As measured, TlCuSe2 (I-42d) has a formation enthalpy of -97.22 kJ/mol (298 K, EMF with liquid electrolyte). With PBE0, we obtain for chalcopyrite TlCuSe2 a heat of formation of -0.34 eV per atom.